Computed values

β-GeS2 (P21/c) by r²SCAN+rVV10 => enthalpy of formation -0.39 eV per atom; vs observed: formation enthalpy = -125 kJ/mol (at 298 K, by fluorine bomb calorimetry)
HoRh (Pm-3m), (111) surface, ending in Rh over Ho and, on the other side, ending in Ho over Rh by r2SCAN => average surface energy 1.64 J/m², mean direction-averaged surface stress (tensile positive) 2.2 N/m
monoclinic Mn2Al9(010) surface (P21/c), top layer a half layer of Al, then Al, MnAl, Al, Al, Al, MnAl, Al, 2 Al and Al by r2SCAN => surface energy σ 1.35 J/m²
tetragonal Cu2BeSiTe4 (I-42m), substitutional Al on the Be site, at the defect's most favorable μ limit by r²SCAN+rVV10 with HSE06 band edges (remark: further charges may be stable) => formation energy (charge +1, Fermi level at VBM) 0.19 eV